Within r²SCAN+rVV10, wurtzite InAs [P6_3mc] is found to have a cell volume per atom of 28.1 Å3/atom. Experimentally, InAs (F-43m) has a volume of 27.79 Å³/atom (diffraction).
Within r²SCAN, BiTaO4 [P21/c] is found to have a cell volume per atom of 13.6 Å3/atom. In experiments on BiTaO4 (Pnna), the volume is 13.72 Å³/atom (diffraction).
rhombohedral MgGa2Te2 [R-3m] was studied in rev-vdW-DF2, where its cell volume per atom equals 28.8 Å3/atom.
cubic CaMo2Al20 [Fd-3m] was studied in r²SCAN, where its cell volume per atom equals 16.6 Å3/atom.
layered α-LiAlO2 was studied in r²SCAN, where its cell volume per atom equals 8.0 Å3/atom. When LiAlO2 (P41212) is measured, the volume is 10.52 Å³/atom (diffraction).
Cs2S2 [P63/mmc] was studied in r²SCAN+rVV10, where its cell volume per atom equals 35.3 Å3/atom. In experiments on Cs2S2 (Immm), the volume is 43.97 Å³/atom (diffraction).
orthorhombic TlBiSCl2 [Pnma] was studied in r²SCAN+rVV10, where its cell volume per atom equals 28.0 Å3/atom.
tetragonal Zr3Cd [P4/mmm] (spin-paired calculation) was studied in r²SCAN, where its cell volume per atom equals 22.6 Å3/atom.
rhombohedral RbBrF6 [R-3m] was studied in r²SCAN, where its cell volume per atom equals 16.6 Å3/atom.
Within r²SCAN, ZnMoO4 [P-1] is found to have a cell volume per atom of 14.4 Å3/atom. In the lab, ZnMoO4 (P-1) shows a volume of 14.27 Å³/atom (diffraction).
orthorhombic NaBaNiGa [Cmcm] was studied in r²SCAN, where its cell volume per atom equals 32.0 Å3/atom.
Within r²SCAN, rhombohedral ScAlH6 [R-3] is found to have a cell volume per atom of 9.6 Å3/atom.